Simulation summary

Q: What does PBE+D3(BJ) give for a two-dimensional (2D) nanosheet of rhombohedral ScSbSe2Te (R3m, No. 160) (3 layers thick)?
A: The cleavage energy is 0.6 J/m².

Experiment gives bulk MgTe (β, wurtzite, P63mc) a band gap of 3.49 eV (direct).
Q: What does PBE give for the (10-10) surface plane of wurtzite MgTe (16.0 Å slab)?
A: The calculated smallest direct gap is 2.383 eV.

Experiment gives bulk BN (phase not stated) a band gap of 6.4 eV (300 K, indirect).
Q: What does HSE06 give for the (10-10) surface plane of wurtzite BN (6.6 Å slab)?
A: The calculated band gap is 5.4 eV.

Task: estimate the PBEsol result for the (101) surface plane of tetragonal ZrGeSb (P4/nmm, No. 129) (10.4 Å slab).
Answer: mean distance to the nearest neighbour 2.785 Å, distance between the film's outermost nuclei 9.297 Å and shortest distance between two atoms 2.602 Å

Task: estimate the vdW-DF-cx result for a two-dimensional (2D) nanosheet of monoclinic Sc2BiSbSe4Te2 (Cm, No. 8) (1-layer-thick film) (remark: doubtful).
Answer: electron affinity 3.3 eV

Q: What does PET-MAD-S 1.6+D3(BJ) (machine-learned potential) give for rhombohedral ordered AlAs0.75Sb0.25 (R3m, No. 160)?
A: The volume is 24 Å³ per atom.

Q: What does MS2 give for the (110) surface plane of cubic SrH2 (Fm-3m, No. 225) (8.3 Å slab)?
A: The electron affinity is 1.6 eV.

Task: estimate the HSE06@PBE result for monoclinic ordered InSe0.75S0.25 (Cm, No. 8).
Answer: calculated band gap 1.0 eV

Q: What does rev-vdW-DF2 give for a W_i^{×} center in trigonal ordered WS0.25Se1.75 (P3m1, No. 156) (36-atom supercell)?
A: The largest shift of a host atom is 1.961 Å.

Experimentally, ZnO (P63mc) has an ionisation energy of 7.3 eV (n-type, depends on adsorbed gases).
Q: What does HSE06@PBE give for the (001) surface plane of rock-salt ZnO (Fm-3m, No. 225) (13.0 Å slab)?
A: The ionization potential is 6.6 eV.

Q: What does r2SCAN give for rhombohedral Nb2WCo9 (R3m, No. 160) (remark: doubtful: it includes the strain energy of another functional's geometry)?
A: The formation energy is 0.1 eV per atom.

Task: estimate the PBE result for the (11-20) surface plane of rhombohedral TaNbCN (R3m, No. 160) (7.8 Å slab).
Answer: density of states within about 0.2 eV of the Fermi level 0.403 states/eV per atom

When bulk InSe (P63/mmc) is measured, the band gap is 1.34 eV (single crystal, 17 K, optical absorption edge).
Q: What does HSEsol give for a two-dimensional (2D) nanosheet of beta-InSe (2 layers thick)?
A: The calculated band gap is 1.8 eV.

Q: What does r2SCAN give for AuAlTe2 (P3m1) (remark: doubtful: it includes the strain energy of another functional's geometry)?
A: The formation energy is -0.2 eV per atom.

Q: What does LAK give for a two-dimensional (2D) nanosheet of ordered ZrSnSe2.5S1.5?
A: The electron affinity is 6.0 eV.

Task: estimate the PBEsol result for the (100) surface plane of orthorhombic Ru2CuAl (Pmn21, No. 31) (6.5 Å slab).
Answer: work function 4.9 eV

Q: What does LAK give for a two-dimensional (2D) nanosheet of monoclinic ordered Hf0.5Zr0.5SSe (Cm, No. 8) (2 layers thick)?
A: The electron affinity is 5.1 eV.

In the lab, Na2SO4 (Fddd) shows a = 5.868, b = 9.829, c = 12.302 Å (diffraction, on the paper's own axes) and a density of 2700 kg/m³ (323 to 373 K).
Task: estimate the PBEsol result for thenardite (Na2SO4).
Answer: lattice constant a 5.879 Å, lattice constant b 9.797 Å, lattice constant c 12.34 Å, density 2.655 g/cm³, mean distance to the nearest neighbour 1.735 Å and shortest distance between two atoms 1.494 Å

Experiment gives LuTaO4 (P2/c) a volume of 11.92 Å³/atom (diffraction).
Q: What does MACE-MPA-0 (machine-learned potential) give for M'-LuTaO4 (P2/c) (remark: doubtful: it relaxed to a cell whose proportions differ from the given one's by over 8%)?
A: The volume is 13 Å³ per atom.

Q: What does LDA give for a two-dimensional (2D) nanosheet of GaSe?
A: The ionization potential is 6.0 eV.

Task: estimate the PBE result for the (100) surface of Ga4AlP5 (Imm2) (7.8 Å film).
Answer: surface energy 0.8 J/m²

Task: estimate the optB88-vdW result for monoclinic PdSeO3 (P21/m, No. 11).
Answer: mean electron effective mass 2.08 electron masses

Task: estimate the r2SCAN result for the (11-20) surface of Sn2GeSTe2 (P3m1) (8.4 Å film) (remark: doubtful: it includes the strain energy of another functional's geometry).
Answer: surface energy 0.2 J/m²

Q: What does PBEsol give for a sheet of TaMoS4?
A: The lattice constant a is 3.233 Å, the lattice constant b is 5.608 Å and the height between the outermost atoms is 3.112 Å.

Task: estimate the HSE06 result for the (11-20) surface plane of trigonal Al2NP (P3m1, No. 156) (6.9 Å slab).
Answer: calculated band gap 2.4 eV

Task: estimate the PBE result for the (010) surface plane of orthorhombic TiMoP2 (Imm2, No. 44) (5.0 Å slab).
Answer: surface energy 2.4 J/m²

Task: estimate the PBEsol result for Zr3V (Fm-3m).
Answer: net magnetic moment 0.5 μB per atom

Q: What does PBE+D3(BJ) give for a two-dimensional (2D) nanosheet of rhombohedral Bi2Te2Se (R-3m, No. 166) (2 layers thick)?
A: The mean electron effective mass is 0.08 electron masses.

Q: What does PBE give for the (100) surface plane of monoclinic Co6Pd (C2/m, No. 12) (8.4 Å slab)?
A: The calculated band gap is 0.0 eV.

Q: What does PET-MAD-S 1.6 (machine-learned potential) give for trigonal ordered Si2Ge0.5Sn0.5C (P3m1, No. 156)?
A: The shear modulus (Hill average) is 59.44 GPa, the Young's modulus (Hill average) is 150.2 GPa, the elastic constant C11 is 180.5 GPa, the elastic constant C12 is 63.06 GPa, the elastic constant C13 is 55.40 GPa and the elastic constant C33 is 250.3 GPa.

Measurements on ZrO2 (amorphous) find a mean surface energy of 0.7 J/m² (surface enthalpy, derived from experimental data).
Task: estimate the rigid-ion Morse (force field) result for the (100) surface plane of rutile-type ZrO2 (P42/mnm, No. 136) (7.4 Å slab).
Answer: surface energy 2.5 J/m²

Q: What does r2SCAN give for orthorhombic MnW3Co2Ni2 (Fmm2, No. 42)?
A: The calculated band gap is 0.0 eV.